Simulation summary

- CrCuFePtW4 (space group Pma2): r2SCAN meta-GGA largest atomic magnetic moment 3.24 Bohr magnetons, magnetic polarization J 0.11 T, spin polarization ratio at the Fermi energy (absolute value) 6 %
- Fe3I5Te (space group Cm): r2SCAN+U+rVV10 (remark: the magnetic order is undecided) largest atomic magnetic moment 3.69 Bohr magnetons, magnetic polarization J 0.04 T, min(E_non-FM) − E_FM -62 meV per magnetic atom
- NiTi2NbN5 (space group Cm): r2SCAN meta-GGA (remark: the magnetic order is undecided) largest atomic magnetic moment 1.46 Bohr magnetons, magnetic polarization J 0.24 T, min(E_non-FM) − E_FM 1 meV per magnetic atom
- MnTe4V4 (space group Cm): r2SCAN+rVV10 largest atomic magnetic moment 3.81 Bohr magnetons, magnetic polarization J 0.06 T
- NbTi2V (space group Imm2): r2SCAN meta-GGA largest atomic magnetic moment 1.93 Bohr magnetons, magnetic polarization J 0.00 T, spin polarization ratio at the Fermi energy (absolute value) 0.00 %, min(E_non-FM) − E_FM -110 meV per magnetic atom
- Mn2NPt (space group P6_3/mmc): r2SCAN meta-GGA largest atomic magnetic moment 3.34 Bohr magnetons, magnetic polarization J 0.00 T, spin polarization ratio at the Fermi energy (absolute value) 0.00 %, min(E_non-FM) − E_FM -253.6 meV per magnetic atom
- NiMoO4 (space group I41md): r2SCAN+U largest atomic magnetic moment 1.67 Bohr magnetons, magnetic polarization J 0.36 T, min(E_non-FM) − E_FM 1.3 meV per magnetic atom; vs lab value: NiMoO4 (C2/m): ordered moment 1.45 μB (for Ni, 1.5 K, neutron powder diffraction)
- Fe5Pt3 (space group I4/mmm): r2SCAN meta-GGA largest atomic magnetic moment 3.20 Bohr magnetons, magnetic polarization J 1.77 T, spin polarization ratio at the Fermi energy (absolute value) 73 %, min(E_non-FM) − E_FM 66 meV per magnetic atom
- MoO6Pb2Zr (space group C2): r2SCAN+U largest atomic magnetic moment 1.06 Bohr magnetons, magnetic polarization J 0.00 T, min(E_non-FM) − E_FM -24 meV per magnetic atom
- Fe4O9Ta2 (space group C2): r2SCAN+U+rVV10 largest atomic magnetic moment 3.44 Bohr magnetons, magnetic polarization J 0.00 T, min(E_non-FM) − E_FM -13 meV per magnetic atom
- Al2LaV (space group R-3m): r2SCAN meta-GGA largest atomic magnetic moment 2.53 Bohr magnetons, magnetic polarization J 0.00 T, spin polarization ratio at the Fermi energy (absolute value) 0.00 %, min(E_non-FM) − E_FM -282 meV per magnetic atom
- ordered Sr0.5Ca0.5NdCo2 (space group Pm): r2SCAN meta-GGA (remark: 4f moments left out) largest atomic magnetic moment 1.60 Bohr magnetons, magnetic polarization J 0.00 T, spin polarization ratio at the Fermi energy (absolute value) 0.00 %, min(E_non-FM) − E_FM -35 meV per magnetic atom
- VMn2 (space group I4/mmm): r2SCAN meta-GGA largest atomic magnetic moment 3.41 Bohr magnetons, magnetic polarization J 0.00 T, spin polarization ratio at the Fermi energy (absolute value) 0.00 %
- NiFeAl2S5 (space group C2/m): r2SCAN+rVV10 largest atomic magnetic moment 2.96 Bohr magnetons, magnetic polarization J 0.02 T, spin polarization ratio at the Fermi energy (absolute value) 75 %, min(E_non-FM) − E_FM -81 meV per magnetic atom
- Bi2NiO5 (space group P-1): r2SCAN+U+rVV10 largest atomic magnetic moment 1.66 Bohr magnetons, magnetic polarization J 0.00 T, min(E_non-FM) − E_FM -53 meV per magnetic atom
- MoN9 (space group Pm-3m): r2SCAN meta-GGA largest atomic magnetic moment 1.07 Bohr magnetons, magnetic polarization J 0.00 T, min(E_non-FM) − E_FM -315 meV per magnetic atom
- Ca9La3N18Ni3TaTi5 (space group Fmm2): r2SCAN meta-GGA (remark: the magnetic order is undecided) largest atomic magnetic moment 0.58 Bohr magnetons, magnetic polarization J 0.00 T, spin polarization ratio at the Fermi energy (absolute value) 0.00 %, min(E_non-FM) − E_FM -2 meV per magnetic atom
- MnO5PbZr (space group Pbam): r2SCAN+U+rVV10 largest atomic magnetic moment 2.61 Bohr magnetons, magnetic polarization J 0.00 T, min(E_non-FM) − E_FM -6 meV per magnetic atom
- CuZrO3 (copper zirconate) (space group P-1): r2SCAN meta-GGA largest atomic magnetic moment 0.60 Bohr magnetons, magnetic polarization J 0.00 T
- CrF7Ti (space group C222_1): r2SCAN+U+rVV10 largest atomic magnetic moment 2.40 Bohr magnetons, magnetic polarization J 0.00 T, min(E_non-FM) − E_FM -3.9 meV per magnetic atom
- InGaV2O6 (space group R3): r2SCAN+U largest atomic magnetic moment 1.54 Bohr magnetons, magnetic polarization J 0.00 T, min(E_non-FM) − E_FM -7 meV per magnetic atom
- FeLa2RhTe6 (space group Pmn2_1): r2SCAN+rVV10 largest atomic magnetic moment 3.14 Bohr magnetons, magnetic polarization J 0.14 T, spin polarization ratio at the Fermi energy (absolute value) 60 %, min(E_non-FM) − E_FM 12 meV per magnetic atom
- MnO6SSr (space group Pnma): r2SCAN+U largest atomic magnetic moment 2.47 Bohr magnetons, magnetic polarization J 0.00 T, min(E_non-FM) − E_FM -8 meV per magnetic atom
- NbSbSe4 (space group P-6m2): r2SCAN+rVV10 (remark: the magnetic order is undecided) largest atomic magnetic moment 0.58 Bohr magnetons, magnetic polarization J 0.07 T, spin polarization ratio at the Fermi energy (absolute value) 17 %, min(E_non-FM) − E_FM 0.0 meV per magnetic atom